Calculated properties

With GGA-PBEsol, we obtain for AlNO4 (#4) a volume of 11 Å³/atom. Calculations on AgAsO2 (#5) with GGA-PBEsol yield a volume of 16 Å³/atom. Calculations on TiGe2O6 (#5) with GGA-PBE yield a volume of 16 Å³/atom. Calculations on cubic perovskite BaTiO3 with PET-OMat-S (machine-learned potential) yield a volume of 13 Å³/atom. In the lab, it shows a volume of 12.89 Å³/atom (diffraction). With PET-OMat-S+D3(BJ) (machine-learned potential), we obtain for Cd6MgHg5S6Te6 (#157) a volume of 30 Å³/atom. With rev-vdW-DF2, we obtain for ZrSnS4 (#74) a volume of 24 Å³/atom. With GGA-PBE, we obtain for CuInTe2 (#12) a volume of 25 Å³/atom. In experiments on CuInTe2 (I-42d), the volume is 29.33 Å³/atom (diffraction). Calculations on Sb3Ga3P2As4 (#8) with MACE-MPA-0 (machine-learned potential) yield a volume of 25 Å³/atom. With GGA-PBE, we obtain for WN (#186) a volume of 12 Å³/atom. As measured, WN (P-6m2) has a volume of 10.23 Å³/atom (diffraction). Calculations on ordered Al0.25Ga0.75 (#221) with GGA-PBEsol yield a volume of 17 Å³/atom. With AM05, we obtain for Cu6SnGe (Pmm2) a volume of 13 Å³/atom. With PBEsol+D3(BJ)-ATM, we obtain for ilmenite-type LiNbO3 (#148) a volume of 11 Å³/atom. Experimentally, it has a volume of 11.26 Å³/atom (diffraction).